RPBE+D3 gives an atomically thin sheet of 4H-Se2Sn (layer count 3) a cleavage energy Ecl of 0.3 J m⁻².

r²SCAN predicts that HfO8Si2Th (space group I-4m2) has a unit-cell parameter a of 6.889 angstrom, a c lattice constant of 6.127 angstrom, a density ρ of 6.792 g/cm3, a mean NN distance of 1.737 angstrom and a closest atom–atom distance of 1.625 angstrom.

Measurements on Fe (bcc, Im-3m) find a work function of 4.68 eV (single crystal, (001) face). PBE predicts that the (001) surface of Fe (space group Fm-3m) (18.7 Å film) (remark: doubtful) has an electron work function of 4.9 eV.

MACE-MPA-0 (machine-learned potential) predicts that Sr3CrN3 (strontium chromium nitride) (space group P63/m) has a V/N of 20 Å³ per atom.

PBEsol gives a (001) surface slab of MnO (manganese oxide) (thickness of about 11 Å, with substitution of the outermost Mn by Co) an electron work function of 3.8 eV.

PBEsol gives Br3Cs2I3S (space group R3m) a calculated band gap of 0.8 eV.

r²SCAN+D3(BJ) predicts that rocksalt ClLi(001) (space group Fm-3m) (15.4-Å-thick slab) has an E_vac − E_CBM of 0.6 eV.

PBE predicts that the neutral tellurium vacancy (next to 2 Bi and 1 Sb) in a sheet of BiSbTe3 (vs. pure elements, 20 atoms/cell) (remark: doubtful: it includes the strain energy of another functional's geometry) has a defect formation energy of 1.2 eV.

Measurements on GaAs (F-43m) find a surface energy of 0.76 J/m² ((110) face, fracture surface energy). CHGNet 0.3.0 (machine-learned potential) predicts that the (10-10) surface of wurtzite GaAs (space group P63mc) (3.4 Å film) has a surface energy of 0.3 J m⁻².

Measurements on the (110) surface of InP (F-43m) find an ionisation energy of 5.69 eV (zincblende, (110) face, 300 K, photoemission). HSE06@PBE predicts that the (110) surface of zinc-blende InP (space group F-43m) (4.2 Å film) has an ionisation energy of 5.8 eV.

PBEsol gives the (100) surface of Hf-Pt-Cd compound Hf4PtCd (space group C2/m) (5.6-Å-thick slab) a density of states N(E) averaged over approximately EF ± 0.2 eV of 2.054 states/eV per atom.

PBE+D3(BJ) predicts that Pt4S2Se5Te (space group Cm) has an E_form of -0.4 eV/atom.

LAK predicts that Cl2N2SnZr (space group C2/m) has a hole effective mass (harmonic mean over directions) of 1.697 m_0.

r²SCAN gives the neutral nickel vacancy in Ru-Ni-Al compound RuNiAl2 (space group P4/mmm) (vs. pure elements, 32 atoms/cell) a defect formation energy of 1.4 eV.

PBE gives the (010) surface of Pt-Au-Sn compound PtAuSn8 (space group C222) (11.8-Å-thick slab) an electron work function of 4.0 eV.

In experiments on Na3Sb (P63/mmc), the ionisation energy is 3.1 eV (film, photoelectric threshold energy, photoemission threshold). PBE+D3(BJ) predicts that hexagonal Na3Sb(0001) (space group P63/mmc) (19.1-Å-thick slab) has an ionisation energy of 2.8 eV.

PBE+D3 gives CsCl-type AgLi(110) (space group Pm-3m) (13.2-Å-thick slab) (remark: doubtful: it includes the strain energy of another functional's geometry) a surface energy of 1.1 J m⁻².

r²SCAN gives Nb2OSi (space group C2) a V/N of 14 Å³ per atom.

Stillinger-Weber (force field) gives the (11-20) surface of CdZnSe2 (cadmium zinc selenide) (space group P3m1) (6.2-Å-thick slab) a surface energy of 0.8 J m⁻².

When KNbO3 (orthorhombic perovskite, Amm2) is measured, the formation enthalpy is -1336 kJ/mol, or -2.769 eV/atom (powder, 298 K, oxide melt solution calorimetry with thermochemical cycle). PBE gives cubic KNbO3 an E_form of -2.5 eV/atom.

r²SCAN+D3(BJ)-ATM gives an atomically thin sheet of ClGaTe (space group Pnnm) (layer count 3) an E_vac − E_CBM of 4.2 eV.

PBEsol gives Al3As2Bi (space group I-4m2) a V/N of 26 Å³ per atom.

r²SCAN gives AlAs2Ga2P(100) (space group I-4m2) (5.9-Å-thick slab) an ionisation energy of 5.5 eV.

r²SCAN predicts that a silver-on-copper substitution in RbCuO (rubidium copper oxide) (space group I4/mmm) (1 of 12 replaced) has a calculated widest band gap in the vicinity of the Fermi level of 1.528 eV and a calculated gap between the highest occupied and lowest unoccupied levels of 1.528 eV.